Calculated properties

When BiCdCs (space group P4/nmm) is calculated with r²SCAN+rVV10, the E$_{f}$ is -0.45 eV per atom.
When a monoclinic K1 O3 Pd1 Tb1(0 0 1) slab (space group C2/m, monoclinic) is calculated with r2SCAN meta-GGA (remark: 4f levels left out), the ionisation energy is 2.28 eV.
We ran r2SCAN meta-GGA on Fe2Be3B (space group P63/mmc) and found that its largest atomic magnetic moment is 2.45 μB, its volume magnetization μ$_{0M}$ is 1.12 T, its unsigned degree of spin polarisation at E$_{F}$ is 14 % and its energetic preference for ferromagnetism over the lowest-lying alternative ordering is 108 meV per magnetic atom.
We ran r2SCAN meta-GGA on a (211)-oriented surface of Cu$_{7}$Zn$_{16}$Zr$_{6}$ (space group Fm-3m) and found that its E$_{surf}$ is 1.77 J/m².
When a (001)-oriented surface of Ag$_{3}$GePd$_{6}$ (space group P2$_{1}$/m) is calculated with r2SCAN meta-GGA, the E$_{vac}$ − E$_{F}$ is 4.36 eV.
When a (332)-oriented surface of Au$_{3}$Bi$_{4}$Sm$_{3}$ (space group I-43d) is calculated with r²SCAN+rVV10, the E$_{surf}$ is 1.06 J/m².
We ran r2SCAN meta-GGA on a (0001)-oriented surface of In$_{2}$Pt$_{3}$ (space group P6$_{3}$/mmc) and found that its E$_{surf}$ is 1.05 J/m².
We ran r2SCAN meta-GGA on BaCrReO6 (space group P312) and found that its density ρ is 5.96 g/cc, its energy relative to competing phases is 43 meV per atom and its cohesive energy (E$_{coh}$) is 5.69 eV per atom.
When BaO$_{6}$Pt$_{2}$ (space group P-31m) is calculated with r2SCAN meta-GGA, the calculated energy gap is 0.00 eV.
We ran r2SCAN meta-GGA on GeNaSbTe$_{3}$ (space group P3m1) and found that its average volume per atom is 30.2 A^3/atom.
We ran r2SCAN meta-GGA on PdSn$_{3}$Sr (space group I4mm) and found that its average volume per atom is 26.3 A^3/atom. Experiment gives it a volume of 25.77 Å³/atom (diffraction).
We ran r²SCAN+rVV10 on Bi$_{32}$Ca$_{15}$MgO$_{64}$ (space group C2/m) and found that its average volume per atom is 16.8 A^3/atom.
We ran r2SCAN meta-GGA on C$_{2}$GaTi$_{4}$ (space group Cmcm) and found that its surface energy for the energetically favored orientation and termination is 1.92 J/m² and its Φ (lowest-energy face, lowest-energy termination) is 4.12 eV.
When a (10-1)-oriented surface of B$_{2}$Bi$_{4}$O$_{9}$ (space group P2$_{1}$/c) is calculated with r²SCAN+rVV10, the E$_{surf}$ is 0.73 J/m².
When Ca$_{2}$MoO$_{6}$Ta (space group P2$_{1}$/c) is calculated with r²SCAN+U+rVV10, the average volume per atom is 12.2 A^3/atom.
We ran the study of a defect (r²SCAN, against HSE06's band edges, with one trapped carrier's self-interaction removed) on the point defect Zn$_\text{i}$ in Al$_{2}$N$_{3}$Y (space group Cmc2$_{1}$) and found that its defect formation energy E$_{f}$ (E$_{F}$ at midgap, most favorable chemical potentials) is 3.34 eV and its formation energy of the interstitial with the Fermi level at midgap, referenced to the pure element is 3.34 eV.